Simulation summary

SiGe₅ (space group P3m1) by GFN1-xTB (tight binding) → volume 23.9 Å³ per atom
AlInMnNi (space group P4/mmm) by MACE-MPA-0 (machine-learned potential) → volume 14.6 Å³ per atom
PdAuSn8 (space group C222), -1.5% biaxial strain in the (001) plane by PBEsol → volume 23.6 Å³ per atom
Hf₄CN₃ (space group Pm-3m), -1% biaxial strain in the (001) plane by PBEsol → volume 11.5 Å³ per atom
WS₂ (space group P6₃/mmc) by LDA → volume 16.9 Å³ per atom [measured: volume = 17.68 Å³/atom (diffraction)]
SnGeSi (space group P3m1), +1.2% uniaxial strain along [0001] by optB88-vdW → volume 27.0 Å³ per atom
CdZnS₂ (space group P3m1), +2% uniaxial strain along [0001] by AM05 → volume 22.7 Å³ per atom
MoReS₄ (space group P-6m2) by PBE+D3(BJ) → volume 17.0 Å³ per atom
Co₄NiSi₁₀ (space group R-3m) by MACE-MPA-0 (machine-learned potential) → volume 13.0 Å³ per atom
In₆AlAs₇ (space group Cm), +1.6% uniaxial strain along [100] by r2SCAN → volume 27.7 Å³ per atom
CuInSe₂ (space group Amm2) by PBEsol → volume 24.9 Å³ per atom [measured: CuInSe2 (I-42d): volume = 24.30 Å³/atom (293 K, diffraction)]
cubic perovskite CsGeCl₃ by r2SCAN → volume 29.2 Å³ per atom
SnGeSi₂O₈ (space group P3), at 4 GPa by rigid-ion Morse (force field) → volume 18.0 Å³ per atom
InGaNAs (space group Pmm2), -2% biaxial strain in the (100) plane by PET-OMat-S (machine-learned potential) → volume 19.2 Å³ per atom
B1 AgF by LDA → volume 13.7 Å³ per atom [measured: volume = 14.89 Å³/atom (diffraction)]
Ti₆TaVC₄ (space group Cm) by SevenNet-0 (machine-learned potential) → volume 13.1 Å³ per atom